First-principles data

zinc tin nitride (ZnSnN₂) [No. 29] was studied in PET-OMat-S (machine-learned potential), where its volume equals 14.1 A^3/atom.
barium monoferrite (BaFe₂S₄) [No. 87] (+1.6% isotropic strain within the (001) plane) was studied in r²SCAN, where its volume equals 23.5 A^3/atom.
ordered Hf₀.₂₅Ti₀.₂₅Zr₀.₅O₂ [No. 121] was studied in PET-OMat-S (machine-learned potential), where its volume equals 11.2 A^3/atom.
europium manganese cobalt arsenide (EuMnCoAs₂) [No. 119] was studied in GGA-PBEsol, where its volume equals 16.3 A^3/atom.
lead mercury tin telluride (Pb₂HgSn₂Te₅) [No. 99] (+1% isotropic strain within the (001) plane) was studied in PET-OMAD-S (machine-learned potential), where its volume equals 31.0 A^3/atom.
Within SevenNet-0 (machine-learned potential), As₂Cr₂I₂V [No. 12] (+2% isotropic strain within the (001) plane) is found to have a volume of 23.8 A^3/atom.
hafnium tungsten titanium carbide (Hf₃W₃Ti₂C₄) [No. 156] was studied in SevenNet-l3i5 (machine-learned potential), where its volume equals 14.3 A^3/atom.
Within PW91, PbGe [P63mc] is found to have a volume of 33.7 A^3/atom.
CN₃Ti₄ [No. 12] ([100] axis strained uniaxially by +1.6%) was studied in PET-MAD-S 1.6 (machine-learned potential), where its volume equals 9.8 A^3/atom.
Hf3Al3C5 [P63/mmc] was studied in SevenNet-0 (machine-learned potential), where its volume equals 12.0 A^3/atom.
ordered Sn₁.₅Ge₀.₅C [No. 156] was studied in r²SCAN, where its volume equals 20.5 A^3/atom.
Within GGA-PBE, InLuO₇Si₂ [No. 5] is found to have a volume of 12.7 A^3/atom.
Within PET-OMat-S (machine-learned potential), ScGa2BP4 [Pm] is found to have a volume of 19.5 A^3/atom.
Hg3ZnSe2TeS [Pm] (-2% biaxial strain in the (001) plane) was studied in GGA-PBEsol, where its volume equals 27.1 A^3/atom.
CoGeNi₇Si₃ [No. 6] was studied in PET-OMat-S (machine-learned potential), where its volume equals 11.2 A^3/atom.
hexagonal-diamond Ge [P63/mmc] (+3% uniaxial strain along [11-20]) was studied in r²SCAN, where its volume equals 23.3 A^3/atom. Measurements on unstrained Ge (Fd-3m) find a volume of 22.63 Å³/atom (298 K, diffraction).
Ba₃GeTe₄ [No. 221] was studied in RPBE, where its volume equals 42.7 A^3/atom.
AlSiGeNbO8 [I-4m2] was studied in SevenNet-l3i5 (machine-learned potential), where its volume equals 10.5 A^3/atom.
tin lead sulfide (SnPbS₂) [No. 123] was studied in PET-OMAD-S (machine-learned potential), where its volume equals 24.7 A^3/atom.
INa₃S [No. 221] (relaxed from the R32 structure) was studied in GGA-PBE, where its volume equals 30.3 A^3/atom.
ordered Zr₀.₅Hf₀.₅O₂ [No. 65] was studied in GGA-PBE, where its volume equals 12.9 A^3/atom.
cubic perovskite O₃PbTi (input space group Pmmm, No. 47) was studied in MACE-MPA-0 (machine-learned potential), where its volume equals 12.6 A^3/atom. In experiments on O3PbTi (P4mm), the volume is 12.67 Å³/atom (158 K, diffraction).
Li₂CuBi intermetallic [No. 225] was studied in WC, where its volume equals 16.7 A^3/atom.
Within GFN1-xTB (tight binding), rock-salt GaN [Fm-3m] (-0.8% uniaxial strain along [111]) is found to have a volume of 11.0 A^3/atom. When unstrained GaN (P63mc) is measured, the volume is 11.52 Å³/atom (diffraction).